CoPb15Te24 (P1) | r2SCAN+rVV10 | atomic volume 33.7 Å^3/atom
Ga16Zn8Ge7N32Te (I-42m), ISPIN = 1 | r2SCANh | atomic volume 11.5 Å^3/atom
Ir5VSc2B2 (P4/mbm) | r²SCAN | atomic volume 13.4 Å^3/atom; vs lab value: volume = 13.45 Å³/atom (diffraction)
Ga15BN16 (Im-3m) | r2SCANh | atomic volume 9.1 Å^3/atom